Sn4RuTe2 [P-3m1, #164] by PBEsol -> atomic volume 26.5 A^3/atom
Au5Ta6C4 [P3m1, #156], (0001) slab by r2SCAN -> ΔE_ads of undissociated H2O at the r²SCAN level -0.28 eV
Mg11Ga18S36 [P1] by HSE06 -> theoretical band gap 3.67 eV
SnGe4O25As6 [R-3, #148] by r2SCAN+rVV10, averaged at 300 K -> direction-averaged hole mass 4.63 m₀
AlPtSi [P42/mmc, #131], (101) slab by r2SCAN -> surface formation energy 1.27 J/m²
Zr8N5 [P-4m2, #115], (101) slab by r2SCAN -> surface formation energy 2.21 J/m²
AlNaSe2 [I4/mcm, #140] by r2SCAN+rVV10 -> theoretical band gap 3.01 eV
Ni3P (trinickel phosphide) [I-4, #82], (110) slab by RPBE -> N adsorption energy (RPBE) 1.14 eV, O adsorption energy (RPBE) 1.03 eV, difference in energy of adsorption (N minus O) at the GGA-RPBE level 0.11 eV
Cs3Be2AsS2 [C2/m], (001) surface by r2SCAN+rVV10 -> semilocal ionization energy 1.67 eV, χ (semilocal DFT) -0.47 eV
K2CaCu2Ge2Se6 [C2] by r2SCAN -> atomic volume 27.4 A^3/atom
FeO [I-4m2] by r2SCAN+U -> atomic volume 12.0 A^3/atom; vs experiment: FeO (R-3m): volume = 10.07 Å³/atom (8 K, diffraction)
koechlinite (MoBi2O6) by HSE06 -> theoretical E_g^dir 3.25 eV, theoretical band gap in the presence of spin-orbit coupling 3.20 eV; vs experiment: band gap = 2.7 eV (approximate value)
AuTaTiN [R-3m, #166] by r2SCAN -> theoretical density 13.09 g/cc, energy above the convex hull of competing phases 63 meV/atom, cohesion energy 6.21 eV/atom, DOS at the Fermi level 0.68 per eV per atom
ThY2SiON4 [Cmc21, #36], (110) slab by r2SCAN -> surface formation energy 1.14 J/m²
Cd14GeTe16 [Pmm2] by r2SCAN+rVV10 -> bulk modulus B_0 37 GPa
Ti2RuOs [Fm-3m] by r2SCAN -> shear elastic modulus 132 GPa, Young's modulus E 337 GPa
Zr5BaP6 [P-3m1, #164], (0001) slab by r2SCAN -> surface formation energy 0.99 J/m²
Sc23TlSe24S24 [P1, #1] by r2SCAN -> theoretical density 4.15 g/cc, energy above the convex hull of competing phases 85 meV/atom, cohesion energy 4.77 eV/atom
In7AsP6 [I-4m2], interstitial H by the study of a defect (r2SCAN+rVV10, against HSE06's band edges) -> energy of formation of the defect with the Fermi energy at the gap centre, in the growth limit that favours it 1.57 eV
Al5La3SiO14 [P3, #143] by HSE06 -> theoretical band gap 5.84 eV
V2O5 (vanadia) [P42/m, #84] by r2SCAN+D4 -> theoretical band gap 1.67 eV; vs experiment: V2O5 (orthorhombic Pmmn): optical gap = 2.08 eV (powder, 300 K, UV-vis diffuse reflectance)
cesium nitrate-II by r2SCAN+rVV10 -> shear elastic modulus 13 GPa, Young's modulus E 33 GPa
zinc-blende boron phosphide [F-43m, #216] by r2SCAN+rVV10 -> magnetic moment per atom 0.00 μ_B/atom
Ga2Sr4O6Te [I4/mmm, #139] by r2SCAN+rVV10 -> shear elastic modulus 58 GPa, Young's modulus E 145 GPa
cubic titanium(IV) sulfide by r2SCAN+rVV10 -> theoretical density 3.21 g/cc, energy above the convex hull of competing phases 15 meV/atom, cohesion energy 5.19 eV/atom, DOS at the Fermi level 0.03 per eV per atom; vs experiment: TiS2 (P-3m1): cohesive energy = 4.94 eV per atom (heats of formation); TiS2 (hexagonal, P-3m1): density = 3.22 g/cm³
Na3LiC4O8 [P1, #1], (-111) slab by r2SCAN -> surface formation energy 0.30 J/m²
Cu6B3CN4 [P3m1, #156] by r2SCAN+rVV10 -> formation enthalpy -0.29 eV/atom
Co2N (dicobalt nitride) [Pnnm, #58] by r2SCAN -> magnetic moment per atom 0.00 μ_B/atom
Fe9Si13O29(OH)9N [P1] by r2SCAN+U+rVV10 -> atomic volume 12.3 A^3/atom
CaCl2 (calcium chloride) [Pa-3, #205] by r2SCAN -> magnetic moment per atom 0.00 μ_B/atom
NiLu2Ge6 [C2/m, #12], (221) slab, no spin by r2SCAN -> WF 4.12 eV
Nb6LiO12 [P1, #1] by r2SCAN -> formation enthalpy -2.69 eV/atom